Calculated properties

With r2SCAN, we obtain for the (111) surface of ScCu2Al [Fm-3m] a surface energy per unit area of 1.68 J m-2.

With r2SCAN+rVV10, we obtain for Y₇Cu₃Te₁₂ [No. 1] a bulk modulus K of 41 GPa.

Calculations on β-lead(II) oxide with HSE06 yield a theoretical lowest direct bandgap of 3.26 eV. In the lab, PbO (P4/nmm) shows a smallest direct gap of 2.84 eV (300 K, optical absorption).

Calculations on Li4Co3Fe3Sb2O16 [P1] with r2SCAN+U+rVV10 yield a volume per atom of 10.2 Å^3/atom.

With HSE06, we obtain for Ca₂YNbO₆ [No. 14] an E_f of -3.21 eV per atom.

Calculations on cubic BaFeO3 [Pm-3m] with r2SCAN, with independent particles yield a k_film(365 nm) of 1.44 and a n_film(365 nm) of 0.86.

Calculations on dysprosium orthoferrite [No. 221] with Meep, on r2SCAN+U with the gap of HSE06 yield a wire-grid PER at 248 nm of 4.0 dB and a TM transmittance of the wire-grid polarizer at 248 nm of 82 %.

With r2SCAN, we obtain for Bi₂Ga₄O₉ [No. 18] (temperature: 300) a phonon thermal conductivity κ_ph in the direction where it is highest, from the Boltzmann equation with r2SCAN at 300 K of 2.24 W/(m K), an isotope-pure κ_ph at T = 300 K, averaged over directions (BTE, r2SCAN) of 1.74 W/(m K), a fractional four-phonon contribution to the inverse lifetime of heat-carrying phonons at 300 K from Boltzmann transport theory at the r2SCAN level of 22.8 %, a Λ_50 at 300 K (phonon BTE, r2SCAN) of 13.2 nm, a κ_lat along the a axis at 300 K from the phonon Boltzmann equation in r2SCAN of 1.26 W/(m K) and a lattice thermal conductivity along the b axis at 300 K (BTE, r2SCAN) of 1.68 W/(m K).

With r2SCAN, we obtain for Ag₂MnSiSe₄ [No. 7] a volume per atom of 24.9 Å^3/atom.

With r2SCAN, we obtain for a (001)-oriented Sr₂NbO₄ surface [No. 139] a surface energy per unit area of 0.87 J m-2.

Calculations on UIrSi [Pnma] with r2SCAN, with independent particles yield a k_film(193 nm) of 2.08, a n_film(193 nm) of 1.87 and a thickness for OD 3 at 193 nm of 51 nm.

Calculations on orthorhombic zirconium molybdate with r2SCANh yield a total magnetic moment per atom of 0.00 μB per atom.

With r2SCAN, we obtain for Ni₈Pd₃As₄ [No. 225] a crystal density of 9.75 g cm⁻³, a signed distance to the hull of all other phases (positive above) of -15 meV/atom, a cohesive energy of the solid of 4.33 eV per atom and a DOS at E_F of 0.29 per eV per atom.

With Boltzmann equation in r2SCAN, we obtain for AgZn₂GaSe₄ [No. 121] a fraction of the phonon thermal conductivity carried by interband tunneling at 300 K (r2SCAN BTE) of 4.00 %, a κ_L anisotropy (max/min) at 300 K from the r²SCAN phonon BTE of 1.03, a lowest directional κ_L at 300 K (r2SCAN, phonon BTE) of 3.05 W/(m K), a mean relative phonon linewidth at 300 K (BTE, r2SCAN) of 2.10 % and an isotropic average of the lattice thermal conductivity at 300 K at the r2SCAN level of 3.11 W/(m K).

With time-dependent r2SCAN, we obtain for Sr3Ir2O7 [P2/c] a position of the main maximum of −Im(1/ε) in TD-DFT of 32.3 eV.

Calculations on CaSn₅O₁₁ [No. 63] with r2SCAN yield an E_f of -1.95 eV per atom.

With derived from displacements and Berry phases for the dielectric response (r2SCAN), we obtain for YZr₅O₁₂ [No. 1] an average frequency ω_avg of the polar lattice vibrations of 194 cm^-1.

With r2SCAN, we obtain for Ca3LaTe4 [Pm-3m] a minimum plasma frequency over polarization directions of 2.88 eV, a plasma frequency anisotropy ω_p,mid/ω_p,max along the principal axes of 1, a flat-surface solar absorptance of 76 %, a visible light transmittance of a film 10 nm thick of 91 %, a −ε′/ε″ (633 nm) of 0.00 and a reflectance R at λ = 633 nm of 11 %.

Calculations on TaMoSe4 [P-6m2] with Meep, on r2SCAN yield a wire-grid PER at 365 nm of 22.9 dB and a TM transmittance of the wire-grid polarizer at 365 nm of 68 %.

With r2SCAN+U, we obtain for Ca₂Cu(PO₄)₂ [No. 12] a theoretical lowest direct bandgap of 2.57 eV.

With r2SCAN+rVV10, we obtain for the (152) surface of Mg2CdZn2Se5 [Imm2] a surface energy per unit area of 0.56 J m-2.

With r2SCAN+U, we obtain for Cu₂CoSiO₅ [No. 12] a G of 42 GPa and a modulus of elasticity in tension of 112 GPa.

With PBEsol, we obtain for a (101̄2)-oriented La₂In surface [No. 194] a surface energy per unit area of 0.84 J m-2.

Calculations on the (110) surface of AgMg2GaTe4 [Pmn21] with r2SCAN+rVV10 yield a surface energy per unit area of 0.37 J m-2.